Computed values

Crystal  Symmetry  Method  Atomic volume [Å³ per atom]  experiment
CsSmGeSe₄  P2₁2₁2₁, #19  revPBE  35  volume = 31.04 Å³/atom (298 K, diffraction)
perovskite rubidium trifluoromanganate  Pm3̄m, #221  PBEsol  15  -
D03 Fe₃Ga  Fm3̄m, #225  PBE+D3  12  Fe3Ga (Pm-3m): volume = 12.67 Å³/atom (diffraction)
Ca₁₀Ge₁₆B₆O₅₁  Pba2, #32  HSE06  11  -
O'3-sodium nickel dioxide  -  r²SCANh  10  volume = 9.98 Å³/atom (diffraction)
Lu-In compound Lu₅In₃  P6₃/mcm, #193  MS2  26  -
RbBO2  R-3c  vdW-DF3-opt2  16  volume = 16.12 Å³/atom (293 K, diffraction)
chalcopyrite copper gallium ditelluride  -  revPBE  29  -
TbInO3  P63cm  revPBE+D3  14  volume = 14.14 Å³/atom (273 K, diffraction)
iridium triarsenide  Im3̄, #204  rev-vdW-DF2  20  volume = 18.97 Å³/atom (diffraction)
dimagnesium plumbide  Fm3̄m, #225  optB86b-vdW  27  volume = 26.38 Å³/atom (293 K, diffraction)
M'-yttrium orthotantalate  P2/c, #13  PBE+D3  12  volume = 12.25 Å³/atom (diffraction)
σ-Ta₂Al  P4₂/mnm, #136  BEEF-vdW  17  -
rock-salt lithium hydride  -  PBEsol  8  volume = 8.16 Å³/atom (diffraction)
stannite Cu2ZnGeSe4  I-42m  HSE06  22  volume = 21.73 Å³/atom (diffraction)
Zr₅Ge₃ (zirconium germanide)  P6₃/mcm, #193  OFR2  20  -